DFT results

Compound	Symmetry	System	lab value	Theory	Remark	Result
SrOs2O6	P-31m	+1.5% biaxial strain in the (0001) plane	-	DFT (PBEsol)	-	mean atomic volume 13.9 Å3/atom
ZnSiN2	I-42d, no. 122	-	-	MS0	-	hole effective mass m_h* harmonically averaged over directions 1.189 m_e
KCdClBr2	P21/m, no. 11	-	-	r2SCAN meta-GGA	-	static dielectric constant 8.4
Cu4SnGeS6	Cm, no. 8	+3% biaxial strain in the (100) plane, other dimensions held	-	HSEsol	-	calculated direct gap E_g,dir 0.386 eV
Ge3SeS5	R3, no. 146	-	-	rVV10	-	lowest zone-center optical phonon frequency (negative if imaginary) 84.69 cm^-1
Ba2CuNiGe6	Amm2, no. 38	-	-	DFT (PBEsol)	-	lowest zone-center optical phonon frequency (negative if imaginary) 80.40 cm^-1
CaCd2Ag2	I4/mmm	-	-	r2SCAN meta-GGA	-	mean atomic volume 23.4 Å3/atom
Al7Sn3	C2/m, no. 12	-	-	DFT (PBEsol)	without LO-TO splitting	maximum zone-center phonon frequency (no LO-TO splitting) 239 cm^-1
quaternary Heusler CrFeCoGa	-	-	-	DFT (PBEsol)	doubtful	elastic-constant Debye temperature T_D 483.2 K
CsK4H5	C2/m	-0.5% biaxial strain in the (001) plane	-	sX-LDA	-	calculated E_gap 3.20 eV
Li3Au	Fm-3m	-	-	r2SCAN meta-GGA	-	E_form -0.39 eV atom⁻¹
Ba2InO3Br	P4/nmm	+2% biaxial strain in the (001) plane, other dimensions held	-	evGW@r2SCAN	-	calculated E_gap 3.48 eV
Na3InI2Cl4	P-1, no. 2	+3% biaxial strain in the (001) plane	-	GLLB-SC	-	calculated direct gap E_g,dir 3.875 eV
Mo2Si3C5	R3m	-1% biaxial strain in the (0001) plane	-	HISS	-	D(E) averaged from about 0.2 eV below to about 0.2 eV above E_F 0.262 states/eV per atom; E(ε) − E(0) 3.630 meV atom⁻¹; half-trace of the in-plane stress tensor (compression negative) -5.071 GPa
LiZn2AlO4	I-42m, no. 121	-	-	MACE-MPA-0 (machine-learned potential)	-	bulk modulus B_0 114 GPa
Sc2ZrN3	Immm, no. 71	-1% uniaxial strain along [010]	-	LAK	-	D(E) averaged from about 0.2 eV below to about 0.2 eV above E_F 0.184 states/eV per atom
BaHfP2O8	C2/m, no. 12	-	-	r2SCAN meta-GGA	-	calculated direct gap E_g,dir 5.703 eV
CaCuP	P63/mmc, no. 194	-	CaCuP (hexagonal, planar Cu-P sheets, P63/mmc): optical gap = 2.5 eV (film, optical transmission and reflection)	HSE06 hybrid DFT	doubtful	calculated E_gap 0.60 eV
NaLiCdO2	P3m1, no. 156	-3% biaxial strain in the (11-20) plane	-	DFT (PBEsol)	-	mean atomic volume 11.9 Å3/atom
SrAl2As2	P63/mmc, no. 194	-	-	DFT (PBEsol)	-	mean atomic volume 24.4 Å3/atom
HfTaPdSi2	Cm, no. 8	-	-	DFT (PBEsol)	-	mean atomic volume 15.5 Å3/atom
Cd3ZnTe4	Amm2	-3% uniaxial strain along [100]	-	HSE06 hybrid DFT	-	mean atomic volume 33.3 Å3/atom
NaCl-type SnAs	-	at 1 GPa	-	SCAN	-	D(E) averaged from about 0.2 eV below to about 0.2 eV above E_F 0.291 states/eV per atom; avg. Fermi velocity v_F 16.09 10⁵ m/s
Nb2N	R-3m, no. 166	at 8 GPa	-	HSE06 hybrid DFT	without LO-TO splitting	maximum zone-center phonon frequency (no LO-TO splitting) 578 cm^-1
FrScO2	P63/mmc, no. 194	-	-	HSE06 hybrid DFT	-	calculated E_gap 3.63 eV
CsK2BiF6	R3, no. 146	at 1.5 GPa	-	CAM-B3LYP	-	calculated E_gap 9.21 eV
Pt2CuAl	I4/mmm, no. 139	-	-	OFR2	-	mean atomic volume 13.6 Å3/atom
NaAg2Cl3	I4/mmm, no. 139	-	-	DFT (PBEsol)	-	mean atomic volume 20.6 Å3/atom
Sc2PtAg	P4/mmm, no. 123	-	-	MS2	doubtful: it includes the strain energy of another functional's geometry	E_form -0.77 eV atom⁻¹
CsRb5Au2Br4	C2/m, no. 12	-	-	HSE06 hybrid DFT	-	calculated E_gap 3.75 eV
PdCuIn2	Fm-3m, no. 225	-	-	HSE06 hybrid DFT	-	E_form -0.35 eV atom⁻¹
RuIn3	P42/mnm, no. 136	+3.6% shear strain between [001] and [110]	-	r2SCAN meta-GGA	-	E(ε) − E(0) 5.988 meV atom⁻¹; shearing stress 2.367 GPa